Crystal; Symmetry; System; Method; Remark; Computed energy band gap [eV]; experiment
strontium cobalt germanide Sr2CoGe; R3m, rhombohedral; on the lattice of Sr2IrGe; r2SCAN meta-GGA; -; 0.00; -
Nb2MoWPt2Al10; Fmm2, orthorhombic; at 5 GPa; r2SCAN meta-GGA; -; 0.00; -
HP-clinoenstatite MgSiO3; -; +2% biaxial strain in the (100) plane; DD-RSH-CAM; -; 8.82; unstrained MgSiO3 (enstatite, Pbca): band gap = 8.8 eV (300 K, normal-incidence specular reflectance)
palladium telluride PdTe; Fm-3m, cubic; -; HSE06 hybrid DFT; -; 0.00; PdTe (P63/mmc): band gap = 0 eV (a metal, no gap)
HgSiSe; P21/m, monoclinic; -; WC; -; 0.00; -
V2Se3SH2; Pm; -; HSE06+D3; -; 1.56; -
C10H12Cl2AuN4O2; P-1, triclinic; -; HSE06+D3(BJ); doubtful: a missing or small moment may come from starting with too little spin, or none; 0.00; -
intermetallic Ir2Co3PtAl2; Pmmm, orthorhombic; -0.5% biaxial strain in the (001) plane; PBEsol+DMFT; -; 0.00; -
KRuO3; Pm-3m; -; mBEEF; -; 0.00; -
Na4Cu2PSb; Amm2; -; evGW@r²SCAN; -; 0.99; -
barium strontium yttrium oxide BaSrY2O5; P1, triclinic; -; HSE06 hybrid DFT; -; 4.76; -
intermetallic Ag8In3Bi; R3m, rhombohedral; -; DFT (PBEsol); -; 0.00; -
C30H15IN9; P1, triclinic; at 1 GPa; HSE06+D3(BJ); doubtful: a missing or small moment may come from starting with too little spin, or none; 0.00; -
potassium lanthanum niobium oxide K2LaNb5O15; P4/mbm, tetragonal; -3.6% biaxial strain in the (001) plane, other dimensions held; HSE06 hybrid DFT; -; 3.38; -
Ba4SnGe3O12; P1; +2% biaxial strain in the (001) plane, other dimensions held; HSE06 hybrid DFT; -; 4.64; -
intermetallic Nb2Ti3Mo4; P-3m1, trigonal; -; DFT (PBEsol); -; 0.00; -
C14H14N4O6; P-1, triclinic; -1.2% uniaxial strain along [010]; RS-DDH; -; 5.20; -
niobium cobalt boride NbCo2B4; Immm, orthorhombic; -; HISS; -; 0.00; -
Y4N3; R-3m; -; mTASK; -; 0.00; -
Co3AgAl4; Im-3m; -; MS-B86bl; -; 0.00; -
C16H48Ge4Al2P2; P-1, triclinic; -; PBEsol+D3(BJ); -; 3.83; -
lithium calcium niobium oxide Li2CaNb2O7; I4/mmm, tetragonal; -; DFT-LDA; -; 1.46; -
Mg2SiO4; P-3m1, trigonal; -1.6% biaxial strain in the (0001) plane; DFT (PBEsol); -; 4.80; unstrained Mg2SiO4 (forsterite, Pnma): band gap = 8.8 eV (298 K, approximate value)
gamma-MgH2; Pbcn, orthorhombic; -0.8% uniaxial strain along [010]; HSE06 hybrid DFT; -; 4.70; -